1. GePbCSn (R3m), Ga substituting for Ge, 14.3% Ga: rev-vdW-DF2 cell length a 4.037 Å, length of lattice vector c 20.55 Å, ⟨d⟩ from the doped site to its 4 NNs 2.629 Å, per-atom volume change ΔV/V0 -0.324 %
2. Pt (Fm-3m): DFT (r2SCAN) intraband plasma frequency ωp (isotropic average) 8.815 eV, ⟨ρλ⟩ (orientational average) 3.602 10⁻¹⁶ Ω m²; vs observed: plasma energy = 6.6 eV (300 K, infrared Drude fit)
3. ordered Sn0.5Ge0.5C, two-dimensional crystal: PET-OMat-S (machine-learned potential) (remark: doubtful: the cell and its end members may not have kept one structure) mixing energy relative to isostructural GeC and SnC sheets 47.40 meV/atom
4. GaAl4P5 (I-4m2): MACE-MPA-0 (machine-learned potential) mean atomic volume 20.7 Å^3/atom
5. Cu3Zn (R-3m), (11-20) surface, 3.8 Å film: DFT (PBE) workfunction 4.08 eV
6. trigonal ZnSiP2(11-20) surface (P3m1, No. 156), 7.5 Å thick film: MACE-MPA-0 (machine-learned potential) surface energy 0.45 J/m²
7. CdHfO3 (R3c): hybrid DFT (HSE06) calculated energy gap 4.09 eV
8. hexagonal NbSiC2(11-20) surface (P6_3mc, No. 186), 6.4 Å thick film: DFT (PBE) ionisation energy 4.13 eV
9. tetragonal NiPtSiGe (P4mm, No. 99): PET-OMat-S (machine-learned potential) mean atomic volume 14.1 Å^3/atom
10. GaBP2 (P3m1): DFT (PBE) reciprocal of the direction-averaged inverse hole effective mass 0.320 m_0, G_Hill 78.52 GPa, VRH Young's modulus 187.9 GPa, C11 204.1 GPa, C12 46.97 GPa
11. rhombohedral GeSi2N4 (R3m, No. 160), neutral missing nitrogen atom (site 1 of 4), 28-atom supercell, referenced to the pure elements: DFT (PBE) E_f 2.71 eV
12. cubic Ag (Fm-3m, No. 225): PET-OMat-S (machine-learned potential) mean atomic volume 17.9 Å^3/atom; vs observed: volume = 17.05 Å³/atom (293 K, diffraction)
13. CdHgBe2S4 (P3m1), (11-20) surface, 3.7 Å film: DFT (PBEsol) electron affinity 3.70 eV
14. GeSi2C2Sn (P3m1), Ga substituting for Ge, 1 in 9: optB88-vdW average DOS within approximately ±0.4 eV of the Fermi level 0.116 states/eV per atom
15. rhombohedral ordered InP0.5As0.5 (R3m, No. 160): MACE-MPA-0 (machine-learned potential) mean atomic volume 28.1 Å^3/atom
16. theta-Al2O3(100) surface, 22.9 Å thick film: PBE+D3(BJ) ionisation energy 6.99 eV
17. cubic PbGe(110) surface (F-43m, No. 216), 6.8 Å thick film: DFT (PBE) surface energy 0.47 J/m²
18. orthorhombic WTaN2 (Pmm2, No. 25), bismuth substituting for tantalum (site 2 of 2), 1 out of 6: DFT (r2SCAN) cell length a 2.947 Å, cell length b 8.780 Å, length of lattice vector c 5.051 Å, ⟨d⟩ from the doped site to its 6 NNs 2.456 Å, per-atom volume change ΔV/V0 4.064 %
19. orthorhombic NiCoSi4 (Imma, No. 74), neutral missing nickel atom (site 2 of 2), 24-atom supercell, referenced to the pure elements: PET-OMat-S (machine-learned potential) E_f 2.68 eV
20. MnP-type NiSi (Pnma), (100) surface, 10.2 Å film: DFT (LDA) workfunction 4.92 eV; vs observed: NiSi (Pnma): work function = 4.82 eV
21. tetragonal Sn2Co (I4/mcm, No. 140): DFT (PBEsol) heat of formation -0.14 eV per atom
22. trigonal ordered W0.75Mo0.25S1.5Se0.5 (P3m1, No. 156), neutral molybdenum on the tungsten site (site 1 of 3), 36-atom supercell, referenced to the pure elements: DFT (PBE) (remark: doubtful: it includes the strain energy of another functional's geometry) E_f -0.28 eV
23. orthorhombic Al2InP2As(100) surface (Imm2, No. 44), 8.0 Å thick film: DFT (PBEsol) ionisation energy 5.44 eV
24. ZrHf2SeS5, two-dimensional crystal: HSE03 electron affinity 5.05 eV
25. orthorhombic MoTi(010) surface (Cmmm, No. 65), 7.0 Å thick film: DFT (PBE) average nearest-neighbor distance 2.679 Å, z_max − z_min of the slab's atomic positions 4.665 Å, minimum interatomic distance 2.676 Å
26. monoclinic SnZrS2Se2 (P2/m, No. 10), arsenic substituting for selenium, 1 out of 8: r2SCAN+D3(BJ) cell length a 5.912 Å, cell length b 3.719 Å, length of lattice vector c 6.697 Å, ⟨d⟩ from the doped site to its 3 NNs 2.724 Å, per-atom volume change ΔV/V0 -0.999 %
27. alpha-GeSe (Pnma, No. 62), two-dimensional crystal, 4 ML: rev-vdW-DF2 calculated energy gap 0.82 eV; vs observed: GeSe (Pnma): band gap = 1.26 eV (nanostructure, 4 layers, diffuse reflectance)
28. tetragonal AuZr4P(101) surface (P4/mcc, No. 124), 4.1 Å thick film: DFT (PBE) average DOS within approximately ±0.2 eV of the Fermi level 1.036 states/eV per atom
29. Si3C2Ge (C2221), (110) surface, 13.6 Å film: PW91 calculated minimum direct energy gap 0.692 eV
30. orthorhombic NiGe (Pnma), (010) surface, 6.9 Å film: DFT (LDA) average DOS within approximately ±0.4 eV of the Fermi level 0.522 states/eV per atom
31. monoclinic Au4NiFe3 (P2/m, No. 10): LDA (VWN) (remark: doubtful: it includes the strain energy of another functional's geometry) energy relative to the composition-weighted average of Fe3Ni5 and Fe3Au5 in their P2/m forms 9.117 meV/atom
32. β-Sn3N4(10-10) surface, 7.6 Å thick film: HSEsol calculated energy gap 0.44 eV; vs observed: bulk Sn3N4 (γ, spinel, Fd-3m): band gap = 1.55 eV